Calculations on zinc gallium oxide spinel with MACE-MPA-0 (machine-learned potential) yield a volume per atom of 10.8 Å³/atom.

Calculations on barium titanium tin oxide (Ba2TiSnO6) [P4/mmm] with rigid-ion Morse (force field) yield a volume per atom of 13.4 Å³/atom.

With DFT (PBEsol), we obtain for intermetallic MgLi6Zn [P4/mmm] a volume per atom of 17.8 Å³/atom.

With revPBE, we obtain for CuInPI [I212121] a volume per atom of 29.8 Å³/atom.

Calculations on InB2N2Sb [P3m1] with r2SCAN+D3(BJ) yield a volume per atom of 12.0 Å³/atom.

Calculations on Sn2GeSe3 [P-3m1] with rev-vdW-DF2 yield a volume per atom of 26.7 Å³/atom.

Calculations on SiGe [R3m] (-0.5% equibiaxial strain in (11-20)) with GFN1-xTB (tight binding) yield a volume per atom of 22.9 Å³/atom.

Calculations on zirconium molybdenum oxide (ZrMoO4) [P21] ([001] axis strained uniaxially by +1.5%) with DFT (PBEsol) yield a volume per atom of 10.9 Å³/atom.

Calculations on cobalt nickel silicide (Co3NiSi8) [I4/mmm] (+1.5% equibiaxial strain in (001)) with SevenNet-l3i5 (machine-learned potential) yield a volume per atom of 13.0 Å³/atom.

Calculations on hafnium tantalum niobium nitride (HfTa2NbN4) [Cmmm] (under 6 GPa pressure) with PET-MAD-S 1.6 (machine-learned potential) yield a volume per atom of 10.7 Å³/atom.

Calculations on NiAs-type MnSe [P63/mmc] with PET-OMat-S (machine-learned potential) yield a volume per atom of 19.1 Å³/atom. In the lab, MnSe (P63mc) shows a volume of 24.70 Å³/atom (diffraction).

With DFT (PBEsol), we obtain for lithium metatantalate [R-3c] (+3% equibiaxial strain in (0001)) a volume per atom of 11.1 Å³/atom. Experimentally, unstrained LiTaO3 (R3c) has a volume of 10.56 Å³/atom (diffraction).